Within HISS, C4O2S4 (P21/c) is found to have a theoretical energy gap of 3.9 eV.

orthorhombic VCo5Ga6 (Immm) (biaxially strained by +3% in the (010) plane, cell otherwise fixed) was studied in DFT (PBEsol), where its density of states N(E) averaged over approximately E_F ± 0.4 eV equals 0.707 states/eV per atom, its spin polarization near the Fermi level equals 5.46 %, its largest on-site spin moment equals 1.576 μ_B and its avg. in-plane stress (+ = tension) equals 10.18 GPa.

Within r2SCAN meta-GGA, triclinic CoMn2NbO6 (P1) (remark: doubtful: it includes the strain energy of another functional's geometry) is found to have a formation energy from the elements of -2.2 eV atom⁻¹.

Within r2SCAN meta-GGA, Mg2Co2Ga3 (C2/m) (-1% biaxial strain in the (001) plane) is found to have a unit cell dimension a of 9.266 Å, a b-axis lattice constant of 3.690 Å, a unit cell dimension c of 6.681 Å, a mass per unit volume of 5.952 g/cm3, a mean nearest-neighbour distance of 2.440 Å and a smallest first-neighbour distance of gallium of 2.318 Å.

Within MN15-L, Hf3InN (Pm-3m) is found to have a power reflection coefficient at 589 nm of 41.72 %, a n(589 nm) of 3.825, an optical constant k at λ = 589 nm of 1.724, a n(193 nm) of 1.698 and an optical constant k at λ = 193 nm of 1.885.

Within DFT (PBEsol), orthorhombic In7P3As3Sb (Imm2) (+1.12% [100]/[001] shear strain) is found to have an E_strain of 0.382 meV/atom and a stress in shear of 0.395 GPa.

Within GLLB-SC, B-Ta2O5 is found to have an effective mass of electrons of 2.52 m0.

orthorhombic InGa5Sb3As3 (Pmm2) was studied in MS1, where its formation energy from the elements equals -0.2 eV atom⁻¹.

rhombohedral ordered CdS0.8Se0.2 (R3m) ((0001)-plane biaxial strain: -1%) was studied in DFT (PBEsol), where its effective mass of electrons equals 0.09 m0.

Within DFT (PBEsol), tetragonal Cs3TaSe4 (I-42m) is found to have a hole conductivity effective mass (directional harmonic mean) of 1.869 m0.

Within r2SCAN-L, trigonal AlSiO3 (P-31m) (remark: doubtful) is found to have an effective mass of electrons of 2.55 m0.

Within non-SCC DFTB (tight binding), beta-tridymite SiO2 (P63/mmc) (+1.2% shear strain between [1-100] and [0001]) is found to have an E_strain of 0.346 meV/atom and a stress in shear of 0.570 GPa.

Within HSE06 hybrid DFT, monoclinic Mg5Y (C2/m) is found to have a density of states N(E) averaged over approximately E_F ± 0.2 eV of 0.400 states/eV per atom.

tetragonal HfAu2 (I4/mmm) (at a pressure of 9 GPa) was studied in r2SCAN meta-GGA, where its relative volume change equals -4.587 %.

monoclinic GaAsO4 (P21/c) was studied in r2SCAN meta-GGA, where its volume per atom equals 10 Å^3/atom. When GaAsO4 (P3121) is measured, the volume is 13.63 Å³/atom (293 K, diffraction).

Within LC-ωPBE, monoclinic TiS3 (P21/m) (+5.4% [100]/[010] shear strain) is found to have a theoretical E_g (direct) of 5.662 eV. In experiments on unstrained TiS3 (P21/m), the band gap is 0.9 eV (77 K, photocurrent spectroscopy).